compound; space group; case; method; remark; result; lab value
Dy2CrSbO7; Imma; -; PBE+U; -; average volume per atom 12.4 Å^3/atom; -
InGa2As3; P63mc; -; SevenNet-l3i5 (machine-learned potential); -; "elastic stiffness c44 23.54 GPa; ν_VRH 0.284; Vickers hardness (empirical model) 3.956 GPa; longitudinal acoustic velocity (polycrystalline average) 4.111 km/s; transverse elastic wave velocity in the polycrystal 2.259 km/s; Debye temperature derived from elastic moduli 253.6 K"; -
SnSi4Ge5; I-4m2; -3.6% biaxial strain in the (001) plane; PBEsol; -; average volume per atom 21.8 Å^3/atom; -
MgPb; Pmma; under uniaxial strain of +2% in the [010] direction; PBE; doubtful: the cell may not be fully relaxed; average volume per atom 26.9 Å^3/atom; -
VZr2CN2; Immm; -; revPBE; -; magnetic moment per atom 0.17 μB per atom; -
zinc oxide (ZnO); R-3m; in the unit cell of NiO; PBE+U; -; highest phonon frequency at q = 0 for the cell used in the calculation 532.5 cm⁻¹; -
In2Ga3AlN6; P3m1; -; r2SCAN; -; average volume per atom 12.6 Å^3/atom; -
AgCl; F-43m; -; PBE; -; heat of formation -0.47 eV/atom; AgCl (cerargyrite, Fm-3m): formation enthalpy = -127.07 kJ/mol (298 K)
TaCr4CN4; P3m1; -; revPBE; -; N(E) within ~0.2 eV of E_F 0.590 states/eV per atom; -
cubic niobium nitride; -; in the unit cell of ZrN; PET-MAD-S 1.6 (machine-learned potential); -; "longitudinal acoustic velocity (polycrystalline average) 6.174 km/s; transverse elastic wave velocity in the polycrystal 2.631 km/s; Debye temperature derived from elastic moduli 384.9 K"; "unstrained NbN (Fm-3m): Debye temperature = 363 K (calorimetric, heat capacity); unstrained NbN (hexagonal epsilon-NbN, P63/mmc): longitudinal speed of sound = 8.77 km/s (ceramic, 300 K, ultrasonic interferometry), transverse speed of sound = 4.91 km/s (ceramic, 300 K, ultrasonic interferometry)"
Sc3AlN4; P-43m; -; PBEsol; -; effective mass of electrons 0.48 m_e; -
Ba2MnHgS4; P4/mmm; -; optB86b-vdW; -; magnetic moment per atom 0.53 μB per atom; -
cubic CsPbBr3; Pm-3m; -; GW (G0W0@PBE); -; computed energy gap 2.58 eV; -
lithium indium oxide (LiInO2); R-3m; under uniaxial strain of -1.5% in the [0001] direction; LAK; -; average volume per atom 11.1 Å^3/atom; -
Cu4Cd4AsP3; P-43m; -; MACE-MPA-0 (machine-learned potential); without LO-TO splitting; highest-frequency Γ mode without LO–TO splitting 255 cm⁻¹; -
Hf4SSe7; P3m1; (0001) biaxial strain, ε = +2%; rev-vdW-DF2; -; "a 3.807 Å; cell parameter along the c axis 24.43 Å; ρ_calc 7.035 g/cm^3; average nearest-neighbour interatomic distance 2.673 Å; minimum first-shell coordination distance d_min of S 2.574 Å; longest center-to-vertex distance in the S coordination polyhedron 2.574 Å"; -
ScAuGe; P4/nmm; -; PBEsol; -; computed energy gap 0.00 eV; -
calcite-type manganese carbonate; -; -; PBEsol; -; effective mass of electrons 1.42 m_e; -
InAlO3; I4/mcm; -; MACE-MPA-0 (machine-learned potential); without LO-TO splitting; highest-frequency Γ mode without LO–TO splitting 818 cm⁻¹; -
InAu7O4; C2/m; -; MACE-MPA-0 (machine-learned potential); -; average volume per atom 18.9 Å^3/atom; -
bismuth monoiodide (BiI); Pm-3m; -; PBE; -; computed energy gap 0.00 eV; BiI (C2/m): band gap = 0.09 eV (ARPES)
SrNi2Ta2O9; Cmc21; -; PBE+U; -; heat of formation -2.46 eV/atom; -
ScPb2NbO6; Amm2; -; r2SCAN; -; "a 8.063 Å; length of lattice vector b 5.841 Å; cell parameter along the c axis 5.947 Å; ρ_calc 7.688 g/cm^3; average nearest-neighbour interatomic distance 2.033 Å"; -
Fe6PbO8; I4/mmm; -; r2SCAN; -; maximum site-projected spin moment 3.660 μ_B; -
MnFeSi; P63/mmc; -; PBE; -; magnetic moment per atom 0.90 μB per atom; -
BiSbSeTe2; R3m; +1.2% uniaxial strain along [0001]; PET-MAD-S 1.6+D3(BJ) (machine-learned potential); -; "E_strained − E_unstrained 0.297 meV per atom; longitudinal stress in uniaxial tension (+) or compression (−) 0.213 GPa"; -
4H-SiC; P63mc; at 2 GPa; HSE06; -; computed energy gap 3.20 eV; SiC (4H, P63mc) at ambient pressure: band gap = 3.26 eV (below 5 K)
BiAlO3; R3m; -; PBEsol; -; average volume per atom 11.0 Å^3/atom; -
RbLiH2O2; Pm; -; r2SCAN+D3(BJ); -; computed E_g^dir 3.532 eV; -
niobium dioxide (NbO2); -; 2D sheet, ε = +1.6% along the shortest lattice translation, zero transverse strain; PBEsol; -; thickness d from the bottommost to the topmost atom 2.328 Å; -
ZrGeSiN4; I212121; -; PBEsol; -; hole effective mass (harmonic mean over directions) 0.940 m_e; -
Sc3In2N5; R-3m; at 2 GPa; PBE; -; hole effective mass (harmonic mean over directions) 0.406 m_e; -